Simulation summary

GGA-PBE run on CdZn₂HgSe₂Te₂ (Cmm2, no. 35) finished: formation energy = -0.44 eV per atom
LDA run on PbSiO₃ (Pm3̄m, no. 221), +2.25% shear strain between [001] and [110] finished: energy relative to the unstrained cell = 3.487 meV/atom, shear stress = 5.021 GPa
GGA-PBE run on Sr₂Pd₄As₂SbP (P4mm, no. 99), +2.4% biaxial strain in the (100) plane finished: volume = 21.3 Å³ per atom
MACE-MPA-0 (machine-learned potential) run on MnS₂ (Pa3̄, no. 205) finished: volume = 13.7 Å³ per atom
PBE+D3(BJ) run on CdCl₂ (R3̄m, no. 166), +3% biaxial strain in the (0001) plane finished: strain normal to the (0001) plane = -3.090 %
PBEsol+D3(BJ)+SOC run on Al2AsSb (P-4m2) finished: volume = 25.1 Å³ per atom
GGA-PBE run on CdHg4S5 (I-4m2), +1.5% uniaxial strain along [110] finished: lattice constant a = 4.258 Å, lattice constant c = 29.68 Å, density = 6.637 g/cm³, mean distance to the nearest neighbour = 2.593 Å, shortest distance from S to its first shell of neighbours = 2.576 Å, longest distance from S to its first shell of neighbours = 2.601 Å
r²SCAN run on HfCu2Al (P4mm) finished: formation energy = -0.21 eV per atom
GGA-PBE run on 14H-SiC (P3m1) finished: volume = 10.5 Å³ per atom [measured: volume = 10.35 Å³/atom (diffraction)]
GGA-PBE run on ordered Si₀.₅Sn₀.₅ (P6₃mc, no. 186) finished: volume = 27.9 Å³ per atom
GGA-PBE run on Li6SiWTe8 (P-42m), +1.6% biaxial strain in the (001) plane finished: energy relative to the unstrained cell = 0.972 meV/atom, mean in-plane stress, positive in tension = 0.263 GPa
MACE-MPA-0 (machine-learned potential) run on Ba₂SrTi₃O₉ (Cmmm, no. 65), +2.4% uniaxial strain along [100] finished: volume = 13.0 Å³ per atom
GGA-PBE run on Ni₂GaAs (Pmn2₁, no. 31) finished: lattice constant a = 3.473 Å, lattice constant b = 5.450 Å, lattice constant c = 5.846 Å, density = 7.864 g/cm³, mean distance to the nearest neighbour = 2.368 Å, shortest distance from Ni to its first shell of neighbours = 2.332 Å
GGA-PBE run on Ca₂CuSbO₄ (P4/mmm, no. 123), at 20 GPa finished: lattice constant a = 4.043 Å, lattice constant c = 5.780 Å, density = 5.790 g/cm³, mean distance to the nearest neighbour = 2.122 Å, shortest distance from Sb to its first shell of neighbours = 2.022 Å, longest distance from Sb to its first shell of neighbours = 2.022 Å
MACE-MPA-0 (machine-learned potential) run on HfTa2C3 (P-3m1) finished: bulk modulus = 353 GPa
WC run on Mn₂Ag₄GaPb (R3̄m, no. 166) finished: density of states within about 0.2 eV of the Fermi level = 0.349 states/eV per atom, spin polarisation near the Fermi level = -23.53 %, largest spin moment on one atom = 4.119 μB